Simulation summary

compound, space group, case, theory, remark, result, experimental value
Y2Al2BN5, R3m, -, vdW-DF-cx, doubtful: it includes the strain energy of another functional's geometry, enthalpy of formation -1.2 eV atom⁻¹, -
WMo3S6Se2, P3m1, +1.5% biaxial strain in the (0001) plane, r²SCAN, -, theoretical lowest direct band-gap energy E_dir 0.934 eV, -
CuZnTe2, Pmc21, -, SevenNet-l3i5 (machine-learned potential), -, Voigt–Reuss–Hill shear modulus 8.61 GPa; VRH Young's modulus 24.28 GPa, -
Zr4S2SeTe5, Pm, -, LDA, -, theoretical band-gap energy 0.0 eV, -
Ga4AlSbAs4, I-4m2, -, GFN1-xTB (tight binding), -, elastic stiffness coefficient c44 33.05 GPa; Voigt-Reuss-Hill Poisson ratio ν_VRH 0.302; Vickers hardness (empirical model) 3.955 GPa; polycrystalline P-wave velocity 4.334 km/s; isotropic aggregate VS 2.306 km/s; Debye temperature derived from elastic moduli 264.1 K, -
lead cadmium telluride Pb5CdTe6, C2/m, -, LDA, doubtful: it includes the strain energy of another functional's geometry, enthalpy of formation -0.3 eV atom⁻¹, -
GeSnO3, Amm2, at a pressure of 5 GPa, PET-OMat-S (machine-learned potential), -, min. optical phonon freq. at Γ (imag. as negative) -215.8 cm-1, -
zinc germanium nitride, P3m1, biaxially strained by +2.25% in the (0001) plane, PBE+D3(BJ), -, strain-induced change in total energy 11.78 meV per atom; mean in-plane stress σ∥ (positive = tensile) 6.864 GPa, -
Sc5In2N7, Immm, -, PET-OMAD-S (machine-learned potential), -, enthalpy of formation -1.4 eV atom⁻¹, -
Ba2PrSbO6, Fm-3m, +2.4% biaxial strain in the (110) plane, r²SCAN, -, magnetic moment per atom 0.2 μB/atom, -
cubic barium stannate, -, biaxially strained by +1.5% in the (111) plane, r²SCAN, -, lattice parameter a 4.165 angstrom; crystal density 6.989 g cm⁻³; average nearest-neighbor distance 2.251 angstrom; shortest Sn nearest-neighbour distance 2.083 angstrom; longest Sn bond length in the first coordination shell 2.083 angstrom; lattice strain perpendicular to the (111) planes -0.853 %, "unstrained BaSnO3 (cubic perovskite, Pm-3m): a = 4.116 Å; unstrained BaSnO3 (perovskite type, Pm-3m): density = 7.232 g/cm³ (X-ray cell volume)"
platinum nickel silicide PtNiSi2, Pmn21, -, WC, -, average DOS within approximately ±0.2 eV of the Fermi level 0.271 states/eV per atom, -
Zn2AsBr, P3m1, -, PBE+D3(BJ), -, lattice parameter a 4.140 angstrom; c-axis lattice parameter 20.51 angstrom; crystal density 4.673 g cm⁻³; average nearest-neighbor distance 2.436 angstrom, -
HgZnSTe, R3m, at a pressure of 2 GPa, r²SCAN, -, lattice parameter a 4.218 angstrom; c-axis lattice parameter 20.48 angstrom; crystal density 6.722 g cm⁻³; average nearest-neighbor distance 2.440 angstrom, -
PdPtSe4O10, P-1, +2.4% uniaxial strain along [001], LDA, -, theoretical lowest direct band-gap energy E_dir 0.516 eV, -
B-Ta2O5, C2/c, at 2 GPa, HSE06@PBE, -, theoretical lowest direct band-gap energy E_dir 5.308 eV, "Ta2O5 (Amm2) at ambient pressure: band gap = 4.0 eV (powder, diffuse reflectance)"